| formula | space group | system | method | remark | result | measured |
|---|---|---|---|---|---|---|
| ZrOSe | No. 129 | - | r²SCAN | - | formation energy from the elements -2.61 eV/atom | - |
| Sc$_{2}$MgZrAs$_{4}$ | No. 139 | - | BEEF-vdW | - | average volume per atom 21.0 Å³/atom | - |
| K$_{3}$Ir$_{4}$As$_{4}$ | No. 217 | - | r2SCAN+rVV10 | - | theoretical density 8.76 g/cm3; cohesion energy 4.45 eV/atom; electronic DOS g(E$_{F}$) 0.335 per eV per atom | - |
| (0001)-oriented TlCd$_{2}$Cl$_{7}$ surface | No. 166 | - | r2SCAN+rVV10 | - | valence band maximum below the vacuum level 7.86 eV | - |
| 4H-SiC | - | - | r²SCAN | - | theoretical density 3.23 g/cm3; decomposition energy (negative if stable) -294 meV atom⁻¹; cohesion energy 6.44 eV/atom | density = 3.2 g/cm³ (4-layer polytype, ceramic, sintered, mixed 4H/6H, powder with 1.69 wt% O); SiC (phase not stated): cohesive energy = 6.34 eV per atom (bulk 3D crystal) |
| Na$_{2}$ScBr$_{4}$F | No. 123 | - | r2SCAN+rVV10 | - | formation energy from the elements -2.20 eV/atom | - |
| solid solution of 30 mol% AlAs in GaAs, Zn-doped at a level of 10^19.65 cm⁻³, grown under hydrogen (10^−1 bar, 900 °C, anion share 0.6) and thermally annealed at 400 °C | - | - | VASP (PBEsol with hybrid band edges) | - | log10 of the hole concentration in cm⁻³ 19.62; log₁₀(compensating charge density/cm⁻³) 18.15; log10 dopant solubility [cm^-3] 20.02; supersaturation in energy terms -0.119 eV | - |
| RbBeVO4 | F-43m | - | r²SCAN | - | theoretical density 3.10 g/cm3; decomposition energy (negative if stable) -15 meV atom⁻¹; cohesion energy 5.62 eV/atom | - |
| (0001)-oriented hexagonal close-packed Zn surface | - | - | r²SCAN | - | surface energy σ 0.39 J m-2 | surface energy = 0.575 J/m² (hcp, single crystal, (0001) face, cleavage) |
| LuCoO$_{3}$ | No. 11 | - | r2SCAN+U | - | magnetic moment 0.00 Bohr magnetons per atom | - |
| Na$_{2}$ZnO$_{2}$ | No. 72 | element: Na, temperature: 600, vacancies: 2 | PET-MAD corrected by r2SCAN, by classical dynamics | - | log Na-ion conductivity (or upper bound) at 600 K with 2% Na vacancies -0.35 log₁₀ of S/cm; activation energy for Na diffusion with 2% Na vacancies from MD with a DFT-corrected potential 0.08 eV | - |
| RuAl (B$_{2}$) under conditions of aluminum richness 0.32 | - | - | VASP (PBEsol) | - | average surface energy 1.89 J m-2; area fraction of the dominant facets 90.8 %; spread of work function values 393 meV | - |
| ScNbO$_{4}$ | No. 88 | - | r²SCAN | - | calculated minimum direct band gap 2.56 eV | ScNbO4 (monoclinic wolframite-type, P2/c): band gap = 4.8 eV (powder, UV-vis diffuse reflectance) |
| Zr$_{6}$Au$_{2}$O | No. 139 | - | r²SCAN | - | average volume per atom 19.3 Å³/atom | - |
| Pb$_{2}$CdO$_{2}$I$_{2}$ | No. 12 | - | r2SCAN+rVV10 | - | interlayer slip barrier per unit area 6.54 meV/Å²; energy barrier for interlayer sliding at the more resistant gap if two exist 6.54 meV/Å² | - |
| TlHfS2 | P3m1 | - | r2SCAN+rVV10 | - | magnetic moment 0.00 Bohr magnetons per atom | - |
| SrAl$_{2}$Ge$_{2}$ | No. 164 | - | r2SCAN+rVV10 | - | theoretical density 4.16 g/cm3; decomposition energy (negative if stable) -128 meV atom⁻¹; cohesion energy 4.00 eV/atom; electronic DOS g(E$_{F}$) 0.06 per eV per atom | - |
| RbLiZnO2 | C2/c | - | r²SCAN | - | theoretical density 4.67 g/cm3; decomposition energy (negative if stable) 34 meV atom⁻¹; cohesion energy 3.55 eV/atom | - |
| GaAlSiO5 | P-1 | - | GGA-PBEsol | - | magnetic moment 0.00 Bohr magnetons per atom | - |
| ScTiN$_{2}$ | No. 227 | - | r²SCAN | - | magnetic moment 0.00 Bohr magnetons per atom | - |
| solid solution of 25 mol% WS$_{2}$ in MoS$_{2}$, Ta-doped at a level of 10^20.6 cm⁻³, grown under hydrogen (10^−4 bar, 1100 °C, anion share 0.6) and thermally annealed at 675 °C | - | - | Our DFT code (r2SCAN) | hydrogen from H2 or its compound with the anion, whichever gives it the lower chemical potential | log10 of the hole concentration in cm⁻³ 20.60; log10 dopant solubility [cm^-3] 20.86; supersaturation in energy terms -0.196 eV | - |
| K2LiTlCl6 | Fm-3m | - | HSE | - | calculated bandgap 2.96 eV | - |
| Hg$_{2}$CrO$_{5}$ | No. 2 | - | r²SCAN | - | average volume per atom 15.3 Å³/atom | - |
| Sr3V2O8 | R-3m | - | HSE | - | calculated minimum direct band gap 5.48 eV | band gap = 3.45 eV (powder, 295 K, UV-visible diffuse reflectance) |
| Zr$_{2}$Rh$_{2}$Pb | No. 127 | - | GGA-PBEsol | - | average volume per atom 18.7 Å³/atom | - |
| Al on Al(100) at −2% strain, at 240 K and 0.5 ML/s | - | - | GGA-PBE | - | migration barrier over a descending step 0.563 eV | - |
| K$_{2}$NaAlO$_{3}$ | No. 67 | - | r²SCAN | - | theoretical density 2.76 g/cm3; decomposition energy (negative if stable) -23 meV atom⁻¹; cohesion energy 4.34 eV/atom | - |
| BaScCu$_{8}$ | No. 160 | compare: mixture | DFT-LDA | - | volume in the local-density approximation 16.46 Å³/atom; E$_{f}$ (LDA) -0.001 eV/atom | - |
| Al Σ11(113) with Au | - | - | Our DFT code (PBE) | - | grain boundary energy per unit area 0.201 J m-2; work of separation per unit area 1.57 J m-2; segregation energy for the most loosely bound solute -0.087 eV; grain boundary excess volume per unit area 0.604 Å | - |
| CaHPO$_{4}$ | No. 4 | - | GGA-PBEsol | - | average volume per atom 11.3 Å³/atom | CaHPO4 (P1): volume = 11.05 Å³/atom (diffraction) |
| LiPdZn | No. 65 | - | r²SCAN | - | average volume per atom 13.9 Å³/atom | - |
| LiSmCu$_{2}$P$_{2}$ | No. 164 | - | r²SCAN | - | formation energy from the elements -0.91 eV/atom | - |